According to PBEsol+D3(BJ), trigonal ordered ZnS0.5Se0.5 (space group P3m1, trigonal) has a calculated smallest valence-to-conduction band gap at the same k-point of 1.440 eV.

According to WC, Si9Ge3N16 (space group P1) (-0.5% biaxial strain in the (100) plane) has a calculated smallest valence-to-conduction band gap at the same k-point of 3.927 eV.

According to hybrid DFT (HSE06), zincblende cadmium telluride (space group F-43m, cubic) (uniaxial strain ε = +0.8% along [001]) has a calculated smallest valence-to-conduction band gap at the same k-point of 1.442 eV. In the lab, unstrained CdTe (F-43m) shows a band gap of 1.44 eV (298 K).

At the r2SCAN+D3(BJ) level, monoclinic ordered SnS1.25Se0.75 (space group Cm, monoclinic) (Cm-ordered, unlike-pair fraction 50%) shows a calculated smallest valence-to-conduction band gap at the same k-point of 1.193 eV. As measured, SnS1.25Se0.75 (alloy, P-3m1) has an optical gap of 1.71 eV (300 K, piezoreflectance).